formula & symmetry & system & theory & volume [Å^3/atom] & measured \\
\hline
gold bismuth sulfide (AuBiS$_{2}$) & P3m1, trigonal & at 6 gigapascals & PET-OMAD-S (machine-learned potential) & 23.2 & - \\
yttrium aluminum oxide (YAlO$_{3}$) & R-3c, rhombohedral & - & MS2 & 10.1 & YAlO3 (P63/mmc): volume = 12.34 Å³/atom (diffraction) \\